Calculated properties

Within GW (G0W0@HSE06), ordered Ga0.5Al0.5Sb (space group R3m) is found to have a calculated band gap of 1.30 eV.
Within r2SCAN meta-GGA, CoAl3O6 (space group R3) is found to have a density of 4.60 g/cm³, an energy above competing phases of 24 meV/atom and a cohesive energy of 6.04 eV/atom.
Na2AgAs (space group Cmcm) was studied in r2SCAN meta-GGA, where its net moment equals 0.00 μB/atom.
Sr5P2O2 (space group P4/mmm) was studied in HSE06 hybrid DFT, where its calculated least direct gap equals 1.79 eV.
Within r2SCAN+rVV10, antiperovskite Yb3SnO (space group Pm-3m) is found to have a volume of 21.2 Å³/atom. In the lab, Yb3SnO (Pm-3m) shows a volume of 22.63 Å³/atom (diffraction).
The (111) facet of Hf2Ni (space group I4/mcm) (NM calculation) was studied in r2SCAN meta-GGA, where its work function equals 3.81 eV.
AgZn2BO4 (space group I-42m) was studied in r2SCAN meta-GGA, where its shear modulus equals 49 GPa and its Young's modulus equals 133 GPa.
The (2-11) surface of Mn5Ge (space group P-1) was studied in r2SCAN meta-GGA, where its work function equals 4.01 eV.